In the lab, SiSe2 (Ibam) shows a formation enthalpy of -180 kJ/mol (298 K, thermochemical tables). We ran LDA on orthorhombic SiSe₂ and found that its formation enthalpy is -0.4 eV per atom.

As measured, Ni2HfAl (Fm-3m) has a formation enthalpy of -0.6032 eV/atom (high-temperature direct synthesis calorimetry). When Heusler Ni2HfAl [Fm-3m] is calculated with PBE, the formation enthalpy is -0.6 eV per atom.

In the lab, ScF3 (Pm-3m) shows a formation enthalpy of -1629.2 kJ/mol (298 K). We ran r²SCANh on cubic ScF₃ and found that its formation enthalpy is -4.3 eV per atom.

As measured, LiNbO3 (R3c) has a formation enthalpy of -2.8299 eV/atom (hexagonal, 298 K). We ran revPBE+D3 on ferroelectric LiNbO3 [R3c] and found that its formation enthalpy is -2.5 eV per atom.

Experiment gives Nb3Al (Pm-3n) a formation enthalpy of -77 kJ/mol, or -0.2 eV/atom (powder, 298 K, Knudsen effusion vapour pressure). We ran PET-OMATPES (a learned potential that was trained on r²SCAN), at its own relaxed structure and not DFT's on Cr3Si-type Nb₃Al and found that its formation enthalpy is -0.2 eV per atom.

In experiments on Pr2O3 (P-3m1), the formation enthalpy is -432.5 kcal/mol, or -3.751 eV/atom (hexagonal, 298 K). When A-type Pr₂O₃ is calculated with SCAN, the formation enthalpy is -3.6 eV per atom.

We ran BLYP on LaCoGe₃ [I4mm] and found that its formation enthalpy is -0.5 eV per atom.

We ran vdW-DF-cx on Nb3Se5Cl7 [P21/m] and found that its formation enthalpy is -1.1 eV per atom.

Experiment gives CsPbI3 (Pnma) a formation enthalpy of -538.9 kJ/mol (solution calorimetry in DMSO). When black orthorhombic CsPbI₃ is calculated with r2SCAN, the formation enthalpy is -1.2 eV per atom.

When ReB₄ [P6₃/mmc] is calculated with r2SCAN, the formation enthalpy is -0.2 eV per atom.

We ran PBE on IrAs3 [Im-3] and found that its formation enthalpy is -0.4 eV per atom.

In the lab, CoF2 (P42/mnm) shows a formation enthalpy of -692 kJ/mol (298 K, thermochemical tables). When rutile CoF₂ is calculated with r²SCANh, the formation enthalpy is -2.5 eV per atom.

When TlCr5Se8 [C2/m] is calculated with vdW-DF3-opt2, the formation enthalpy is -0.5 eV per atom.

When C15 LuRh2 [Fd-3m] is calculated with revPBE+D3, the formation enthalpy is -0.7 eV per atom.

In the lab, LuNi (Pnma) shows a formation enthalpy of -95 kJ/mol (give or take 0.023, by high-temperature direct synthesis calorimetry). When LuNi [Pnma] is calculated with r²SCAN+D3, the formation enthalpy is -0.5 eV per atom.

Experimentally, Pd2Si (P-62m) has a formation enthalpy of -240.2 kJ/mol. We ran optB86b-vdW on hexagonal Pd₂Si and found that its formation enthalpy is -0.7 eV per atom.